{"compound": "SnSiO4", "space_group": "Cmmm, orthorhombic", "system": "(010)-plane biaxial strain: -0.5%", "method": "GGA-PBEsol", "remark": "without LO-TO splitting", "highest Γ-point phonon frequency [cm⁻¹]": 838}
{"compound": "LiBiO3", "space_group": "R-3c", "method": "GGA-PBEsol", "lowest optical-branch frequency at the BZ center (negative for an imaginary mode) [cm⁻¹]": -172.0}
{"compound": "hafnium orthosilicate", "space_group": "P21/c, monoclinic", "method": "GGA-PBEsol", "average volume per atom [Å^3/atom]": 9.9, "lab value": "HfSiO4 (I41/amd): volume 10.73 Å³/atom (diffraction)"}
{"compound": "V2RhB2", "space_group": "Pnnm", "method": "GGA-PBE", "net spin moment [μB per atom]": 0.00}
{"compound": "SbB5N6", "space_group": "P-6m2, hexagonal", "method": "PBE+D3(BJ)", "average volume per atom [Å^3/atom]": 11.0}
{"compound": "MoSeTe", "space_group": "Pm, monoclinic", "method": "GGA-PBEsol", "calculated bandgap energy [eV]": 0.72}
{"compound": "cubic BaSnO3", "space_group": "Pm-3m", "method": "r²SCAN", "average electron effective mass [m_e]": 0.19, "lab value": "BaSnO3 (Pm-3m): electron mass 0.35 m_e (film, 9e+19 carriers per cm³, La-doped, heteroepitaxial on SrTiO3, IR spectroscopy)"}
{"compound": "lithium calcium magnesium silicide (Li4CaMgSi2)", "space_group": "R3m, rhombohedral", "system": "(0001)-plane biaxial strain: +1%", "method": "PET-OMat-S (machine-learned potential)", "average volume per atom [Å^3/atom]": 19.1}
{"compound": "tantalum monoarsenide", "space_group": "I41md, tetragonal", "system": "(001)-plane biaxial strain: -1%", "method": "MACE-MPA-0 (machine-learned potential)", "strain energy [meV atom⁻¹]": 4.683, "average in-plane stress (tensile positive) [GPa]": -4.311}
{"compound": "barium hafnium titanium oxide (Ba3HfTi2O9)", "space_group": "P4/mmm, tetragonal", "method": "PET-OMat-S (machine-learned potential)", "average volume per atom [Å^3/atom]": 13.7}
{"compound": "cobalt mercury carbide (Co7Hg5C3)", "space_group": "Pmma, orthorhombic", "method": "GGA-PBE", "average volume per atom [Å^3/atom]": 13.2}
{"compound": "titanium vanadium oxide (TiVO4)", "space_group": "I-4m2, tetragonal", "system": "[110]–[001] shear strain: +6.75%", "method": "GGA-PBE", "average nearest-neighbor distance [Å]": 1.901, "shortest Ti–neighbor distance in the first coordination shell [Å]": 1.924, "d_max from Ti to its first coordination shell [Å]": 2.024}
{"compound": "CdMnSeTe", "space_group": "Cm", "system": "-0.5% biaxial strain in the (001) plane", "method": "SevenNet-l3i5 (machine-learned potential)", "strain energy [meV atom⁻¹]": 0.289, "average in-plane stress (tensile positive) [GPa]": -0.303}
{"compound": "strontium aluminum hafnium oxide (SrAl2HfO6)", "space_group": "Imm2, orthorhombic", "method": "GGA-PBE", "E_f [eV per atom]": -2.99}
{"compound": "magnesium copper oxide (Mg3Cu5O8)", "space_group": "Pm, monoclinic", "method": "GGA-PBEsol", "density of states within about 0.4 eV of the Fermi energy [states/eV per atom]": 0.727, "near-EF spin polarization [%]": -14.08, "largest on-site spin moment [μB]": 0.385}
{"compound": "CdMgSSe", "space_group": "Pmm2, orthorhombic", "method": "GGA-PBEsol", "lowest optical-branch frequency at the BZ center (negative for an imaginary mode) [cm⁻¹]": 61.84, "one-third of the trace of the high-frequency dielectric tensor": 5.522, "n∞ (orientational average)": 2.350}
{"compound": "CdAs2O6", "space_group": "P-31m", "method": "GGA-PBE", "calculated bandgap energy [eV]": 1.91}
{"compound": "MnPt2Ni9 intermetallic", "space_group": "P-3m1, trigonal", "method": "GGA-PBE", "density of states within about 0.4 eV of the Fermi energy [states/eV per atom]": 1.312, "near-EF spin polarization [%]": -34.49, "largest on-site spin moment [μB]": 3.254}
{"compound": "ScAu2", "space_group": "P6/mmm", "system": "at 3 GPa", "method": "LDA+U", "average volume per atom [Å^3/atom]": 17.5}
{"compound": "NaMgNdHg intermetallic", "space_group": "F-43m, cubic", "method": "SevenNet-l3i5 (machine-learned potential)", "remark": "not the ground state", "lowest optical-branch frequency at the BZ center (negative for an imaginary mode) [cm⁻¹]": 56.08}
{"compound": "Mn3Fe3Zr2N2", "space_group": "P-4m2", "method": "r²SCAN", "density of states within about 0.2 eV of the Fermi energy [states/eV per atom]": 0.446}
{"compound": "WMoTe4", "space_group": "P-6m2", "method": "LDA+SOC", "C44 [GPa]": 26.28, "Poisson's ratio νH in the Hill approximation": 0.174}
{"compound": "GeSi3", "space_group": "P2/m, monoclinic", "system": "ε_[100] = -1%, uniaxial", "method": "GGA-PBE", "remark": "without LO-TO splitting", "highest Γ-point phonon frequency [cm⁻¹]": 491, "lab value": "Si0.75Ge0.25 (diamond-type random alloy, Fd-3m): highest zone-centre phonon 502 cm⁻¹ (film, 300 K, Raman scattering)"}
{"compound": "niobium tungsten molybdenum oxide (Nb2WMoO8)", "space_group": "C2/m, monoclinic", "system": "(100)-plane biaxial strain: +1.6%", "method": "GGA-PBE", "unit-cell edge length a [Å]": 9.745, "unit-cell parameter b [Å]": 5.738, "lattice parameter c [Å]": 5.052, "ρ [g/cm3]": 6.979, "average nearest-neighbor distance [Å]": 2.014, "shortest Mo–neighbor distance in the first coordination shell [Å]": 2.014}
{"compound": "Hf2Rh3Zn3 intermetallic", "space_group": "P4mm, tetragonal", "system": "(001)-plane biaxial strain: +0.5%", "method": "PET-OMAD-S (machine-learned potential)", "average volume per atom [Å^3/atom]": 15.4}
{"compound": "cadmium(II) sulfide", "space_group": "P63mc, hexagonal", "system": "[11-20]–[1-100] shear strain: +3.6%", "method": "CHGNet 0.3.0 (machine-learned potential)", "strain energy [meV atom⁻¹]": 1.057, "shearing stress [GPa]": 0.313}
{"compound": "rock-salt SnP", "space_group": "Fm-3m", "method": "PET-OMAD-S (machine-learned potential)", "E_f [eV per atom]": -0.07}
{"compound": "K2AlBZrO6", "space_group": "R3m, rhombohedral", "method": "PBE0@PBE", "calculated bandgap energy [eV]": 5.89}
{"compound": "NiCu5 intermetallic", "space_group": "C2/m, monoclinic", "method": "MS2", "average volume per atom [Å^3/atom]": 11.1}
{"compound": "zirconium titanate", "space_group": "P2/c, monoclinic", "system": "(010)-plane biaxial strain: +2%", "method": "r²SCAN", "average volume per atom [Å^3/atom]": 13.1}
{"compound": "Ta2AgCu3 intermetallic", "space_group": "P3m1, trigonal", "method": "GGA-PBEsol", "average volume per atom [Å^3/atom]": 14.7}
{"compound": "Ge4SSe2Te", "space_group": "Pm, monoclinic", "system": "ε_[010] = +1.5%, uniaxial", "method": "GLLB-SC", "average electron effective mass [m_e]": 0.30}